Computed values

When Ca₅Ag₄Zn (space group P4/mmm, #123) is calculated with PBEsol, the computed VBM–CBM gap is 0.00 eV.
We ran HSE06 on a (100)-oriented SrLaSi₃ surface (space group Cmcm, #63) (film thickness 9.0 Å) and found that its work function is 3.53 eV.
We ran PBEsol on Al₃PAs₂ (space group Cmc2₁, #36) and found that its V/N is 22.1 Å3/atom.
Measurements on ZnTe (F-43m) find a volume of 28.22 Å³/atom (diffraction). We ran bond-order (force field) on ZnTe (space group P6₃mc, #186) and found that its V/N is 27.4 Å3/atom.
We ran HSE06 on Mg4Rh8AlSi3 (space group Pm-3m) and found that its ΔHf is -1.03 eV per atom.
When a (010)-oriented Zr₂Ti₃RuN₆ surface (space group C2/m, #12) (film thickness 9.2 Å) is calculated with SG4, the work function is 2.97 eV.
When NiCuIn₄ (space group P4/mmm, #123) is calculated with HSE06, the electronic density of states near the Fermi level (within about 0.2 eV) is 0.287 states/eV per atom.
We ran PBEsol on the (10-11) surface of Ca4S3 (space group R-3m) (10.2 Å film) and found that its surface energy γ is 1.06 J/m².
We ran HSE03 on the (010) surface of Nb3WMo6 (space group P21/m) (9.0 Å film) (remark: doubtful: it includes the strain energy of another functional's geometry) and found that its surface energy γ is 3.03 J/m².
When antimony incorporated on the tellurium sublattice (site 4 of 5) in Pb₅Cd₂Se₂Te₅ (space group Cm, #8) (1 of 15 replaced) is calculated with r²SCAN (remark: doubtful: the moment doesn't fit the electron count, so bands are partly filled on this k-mesh), the net spin magnetization integrated over the cell is 0.556 μB and the largest local spin magnetic moment μ_spin is 0.104 μB.
When a neutral vacant oxygen site (site 3 of 8) in Ti₃SiO₈ (space group Pm, #6) (24 atoms per supercell) is calculated with r²SCAN, the computed occupied-unoccupied gap is 1.569 eV.
When AuAgBiSe3 (space group P21/m) is calculated with PBEsol, the electronic density of states near the Fermi level (within about 0.4 eV) is 0.393 states/eV per atom, the VRH shear modulus G is 9.04 GPa, the polycrystalline Young's modulus (Hill) is 25.08 GPa, the polycrystalline Poisson's ratio ν (Hill average) is 0.387, the longitudinal wave velocity of the polycrystalline aggregate is 2.375 km/s and the vt (polycrystal) is 1.019 km/s.